According to r²SCAN, hcp Tc (P63/mmc) has a c lattice constant of 4.383 angstrom. As measured, it has a = 2.74, c = 4.39 Å (hexagonal).
At the r²SCAN level, CeCoIn$_5$ (P4/mmm) shows a c lattice constant of 7.504 angstrom. Measurements on CeCoIn5 (P4/mmm) find a = 4.601, c = 7.54 Å (diffraction).
According to GGA-PBEsol, Rh$_2$SnTi (I4/mmm) has a c lattice constant of 7.310 angstrom.
According to GGA-PBE, CuLaOSe (P4/nmm) has a c lattice constant of 8.852 angstrom. In experiments on CuLaOSe (P4/nmm), a = 4.067, c = 8.801 Å.
At the r²SCAN level, chalcopyrite ZnSnAs2 (I-42d) shows a c lattice constant of 11.766 angstrom. As measured, it has a = 5.851, c = 11.704 Å (chalcopyrite, 298 K).
According to r²SCAN, alpha-BW has a c lattice constant of 16.878 angstrom. Measurements on it find a = 3.115, c = 16.92 Å (α-MoB type, tetragonal).
According to GGA-PBEsol, α-F$_2$HK has a c lattice constant of 6.757 angstrom. As measured, it has a = 5.681, c = 6.824 Å (tetragonal).
According to GGA-PBE, TlSe-type InSe$_2$Tl has a c lattice constant of 6.968 angstrom. In the lab, it shows c = 6.847 Å.